First-principles data

TiC2O6 [C222, #21]
functional: DFT (PBE)
mean electronic relative permittivity: 3.931

Ag3Zn3Sn2 [Pmm2, #25], substitutional Bi on the Sn site (site 2 of 2), 1 in 8
functional: MACE-MPA-0 (machine-learned potential)
remark: doubtful: it relaxed to a cell whose proportions differ from the given one's by over 8%
substitution energy: 0.18 eV

InGaAl2O6 [R3]
functional: r²SCAN+D4
shear modulus (Hill average): 110.9 GPa
Young's modulus (Hill average): 286.0 GPa
highest zone-centre vibration of the computed cell: 711.8 cm⁻¹
Poisson's ratio (Hill average): 0.289
longitudinal speed of sound in a polycrystal: 8.079 km/s
transverse speed of sound in a polycrystal: 4.398 km/s

Rb3Bi, slab model of the (0001) surface, about 12 Å thick, with Cs for the outermost Rb
functional: DFT-LDA
ionization potential: 2.13 eV

SiCO4 [C222_1, #20]
functional: MACE-MPA-0 (machine-learned potential)
shear modulus (Hill average): 61.81 GPa
Young's modulus (Hill average): 134.0 GPa

ZnMn2O4 [I41/amd], neutral Zn vacancy, 28-atom cell
functional: PBE+U
remark: not the ground state
net spin moment of the cell: 30 μB
largest spin moment on one atom: 3.905 μB

antifluorite diiridium phosphide, (1 1 1) slab, 9.7 Å film
functional: PET-OMat-S (machine-learned potential)
surface energy: 1.92 J/m2

B20 manganese monosilicide [P2_13, #198], (0 0 1) slab, 11.2 Å film
functional: DFT (PBEsol)
surface energy: 2.49 J/m2

ordered Sn0.25Si0.75O2 [C2/m, #12]
functional: DFT-LDA
hole mass (harmonic mean over directions): 1.320 m_e

CoRhAg2Cu4 [P4/nmm, #129]
functional: r2SCAN meta-GGA
remark: doubtful: it includes the strain energy of another functional's geometry
formation energy: 0.19 eV/atom

Al5BP6 [Cm, #8], neutral interstitial H, 36-atom cell, from the pure elements
functional: DFT-LDA
remark: doubtful: it includes the strain energy of another functional's geometry
formation energy: -0.04 eV

Ga3As2Sb [I-4m2, #119], (1 0 0) slab, 4.1 Å film
functional: HSE06 hybrid DFT
electron affinity: 3.55 eV

Si5CGe4 [R3m, #160], substitutional Al on the Si site (site 2 of 5), 1 in 15
functional: DFT (PBEsol)
lattice constant a: 3.758 Å
lattice constant c: 46.81 Å
mean distance from the doped site to its 4 nearest neighbours: 2.409 Å
change in volume per atom: 0.507 %

Al2Si2O7 [C2/c, #15], (0 0 1) slab, 8.8 Å film
functional: DFT (PBE)
ionization potential: 6.61 eV

GaS (gallium(II) sulfide) [R-3m, #166], two-dimensional structure, 2 layers
functional: PBE+D4
hole mass (harmonic mean over directions): 4.135 m_e

zinc-blende gallium phosphide, (1 1 0) slab, 9.6 Å film
functional: MS2
electron affinity: 4.43 eV
experimental value: electron affinity 3.45 eV (single crystal, (110) face, cleaved surface, approximate preliminary value, photoemission)

InGa2Al2As5 [R3m], (11-20) surface, 8.1 Å film
functional: DFT (PBEsol)
mean distance to the nearest neighbour: 2.457 Å
distance between the film's outermost nuclei: 7.160 Å
shortest distance between two atoms: 2.428 Å

rutile titanium dioxide [P4_2/mnm, #136], (1 0 0) slab, 6.9 Å film
functional: HSEsol
ionization potential: 8.95 eV
experimental value: TiO2 (P42/mnm): ionisation energy 7.57 eV (single crystal, (001) face, UPS work function plus XPS valence-band edge)

monoclinic Li2ZrO3 [C2/c], (010) surface, 13.6 Å film
functional: DFT (PBEsol)
electron affinity: 2.54 eV

α-Sr2VO4, (0 0 1) slab, 12.6 Å film
functional: SevenNet-0 (machine-learned potential)
surface energy: 0.60 J/m2

YNbSe4 [P2/m]
functional: vdW-DF
remark: doubtful: it includes the strain energy of another functional's geometry
formation energy: -1.14 eV/atom

CsCl-type thallium iodide [Pm-3m, #221], neutral I self-interstitial, 32-atom cell, I-rich
functional: PET-OMat-S (machine-learned potential)
formation energy: 0.86 eV

ordered Hf0.2Zr0.8N [R-3m, #166], substitutional B on the N site (site 3 of 3), 20% B
functional: DFT (PBEsol)
lattice constant a: 3.256 Å
lattice constant c: 39.81 Å
mean distance from the doped site to its 6 nearest neighbours: 2.334 Å
change in volume per atom: 4.020 %

AlBN2 [Cm, #8], (0 1 0) slab, 8.1 Å film
functional: DFT-LDA
ionization potential: 5.00 eV

TaWN2 [Imm2, #44]
functional: PET-OMat-S (machine-learned potential)
formation energy: -0.73 eV/atom

B2 MgSc [Pm-3m, #221], (1 1 0) slab, 12.6 Å film
functional: WC
remark: doubtful: it includes the strain energy of another functional's geometry
surface energy: 1.15 J/m2

ordered Hf0.75Zr0.25O2 [Amm2, #38], neutral O vacancy defect (site 6 of 6), 24-atom cell
functional: DFT (PBE)
calculated widest gap near the Fermi level: 2.795 eV
calculated gap between filled and empty levels: 1.250 eV

1T-tin diselenide, two-dimensional structure, 1 layer
functional: DFT-LDA
electron affinity: 5.44 eV
experimental value: SnSe2 (P-3m1): electron affinity 5.18 eV (n-type)

NiIn2 [I4/mcm, #140], (1 0 1) slab, 6.3 Å film
functional: PET-OMat-S (machine-learned potential)
surface energy: 0.67 J/m2

Mg3Cd, (0001) film, about 10 Å thick
functional: WC
work function: 3.52 eV

LaSc2RuO6 [R3, #146], substitutional Ge on the Ru site, 1 in 4
functional: DFT (PBEsol)
lattice constant a: 5.422 Å
lattice constant c: 14.49 Å
mean distance from the doped site to its 6 nearest neighbours: 1.944 Å
change in volume per atom: -0.489 %

Sr2AgO4 [I4/mmm, #139], (0 0 1) slab, 6.2 Å film
functional: AM05
remark: doubtful: the reference from which the result counts may be unsound
surface energy: 0.70 J/m2